DFT results

According to r2SCAN+rVV10, gallium bismuth arsenide (Ga2BiAs) in I-42d, tetragonal has a volume per atom of 26.6 Å3/atom. According to r2SCAN+rVV10, Hg4MnTe4S in I-4 has a volume per atom of 31.9 Å3/atom. At the r²SCAN level, the Hf-Co-Zn compound HfCoZn in Cmcm, orthorhombic shows a volume per atom of 14.8 Å3/atom. According to PBEsol, zirconium vanadium silicide (Zr15VSi16) in Cm, monoclinic has a volume per atom of 17.0 Å3/atom. According to r2SCAN+U, Ba3BiCr4O32P8 in P1, triclinic has a volume per atom of 13.2 Å3/atom. At the HSEsol level, Mg2Ge3O8 in C2/m shows a volume per atom of 10.1 Å3/atom. According to r²SCAN, strontium magnesium oxide (SrMgO2) in Pnma, orthorhombic has a volume per atom of 13.2 Å3/atom. According to r2SCANh, GeSe2Sr in Pmc21, orthorhombic has a volume per atom of 26.3 Å3/atom. At the r²SCAN level, stannite CdCu2Se4Sn in I-42m, tetragonal shows a volume per atom of 24.6 Å3/atom. Measurements on it find a volume of 24.26 Å³/atom (diffraction). According to r2SCAN+rVV10, magnesium aluminum telluride (MgAl2Te4) in I-4, tetragonal has a volume per atom of 32.2 Å3/atom. According to HSE06+D3, BiSSbTe2 in R3m, rhombohedral has a volume per atom of 28.6 Å3/atom. According to r2SCAN+rVV10, Ag2HgS2SnTe2 in C2, monoclinic has a volume per atom of 28.2 Å3/atom. According to HSE06, SeSi in Cmc21, orthorhombic has a volume per atom of 27.3 Å3/atom. At the r²SCAN level, the Sr-Pt-Zn compound SrPt2Zn4 in P42/mnm, tetragonal shows a volume per atom of 17.7 Å3/atom. At the r2SCAN+rVV10 level, Br6La3NbO4 in P63/m, hexagonal shows a volume per atom of 22.6 Å3/atom. At the r2SCAN+U+rVV10 level, kagome-staircase Mn3O8V2 shows a volume per atom of 11.8 Å3/atom. Experiment gives Mn3O8V2 (Cmce) a volume of 11.99 Å³/atom (diffraction). At the r2SCAN+rVV10 level, the Y-Ni-Ga compound YNi2Ga in Pnma, orthorhombic shows a volume per atom of 15.7 Å3/atom. At the r²SCAN level, the Hf-Mn-Pt compound HfMnPt6 in P4/mmm, tetragonal shows a volume per atom of 15.5 Å3/atom. At the r2SCAN+rVV10 level, europium bromide (Eu2Br5) in P21/m, monoclinic shows a volume per atom of 31.4 Å3/atom. According to r2SCAN+rVV10, V3SiN in Cmcm has a volume per atom of 11.2 Å3/atom. At the r2SCAN+rVV10 level, Ag2ZnSiSeS3 in Cm shows a volume per atom of 21.2 Å3/atom. According to r2SCAN+rVV10, hexagonal Sb2Te in P-3m1, trigonal has a volume per atom of 31.9 Å3/atom. According to r²SCAN, the Li-Sr-Pd compound Li5Sr2Pd5 in Pmmm, orthorhombic has a volume per atom of 18.0 Å3/atom. At the r2SCANh level, Sc16W15N48Te in R3 shows a volume per atom of 11.5 Å3/atom. At the r²SCAN level, cobalt aluminum silicide (Co5Al4Si) in P4/mmm, tetragonal shows a volume per atom of 11.1 Å3/atom. At the r²SCAN level, CdSiN2 in Pmc21 shows a volume per atom of 11.8 Å3/atom. According to HSE06, lanthanum indium sulfide (LaIn3S6) in P21/m, monoclinic has a volume per atom of 22.5 Å3/atom. According to PBEsol, titanium molybdenum nitride (Ti5MoN6) in C2/m, monoclinic has a volume per atom of 9.4 Å3/atom. According to r2SCAN+rVV10, Bi6MoO12 in R-3 has a volume per atom of 15.1 Å3/atom. According to r²SCAN, orthorhombic AgGaS2 has a volume per atom of 21.6 Å3/atom. Experiment gives AgGaS2 (I-42d) a volume of 21.15 Å³/atom (diffraction). According to r2SCAN+rVV10, Lu in P63/mmc (no spin) has a volume per atom of 28.5 Å3/atom. Measurements on Lu (P63/mmc) find a volume of 29.50 Å³/atom (diffraction). According to r²SCAN, rubidium thallium lead oxide (Rb2Tl2PbO6) in C2/m, monoclinic has a volume per atom of 18.0 Å3/atom.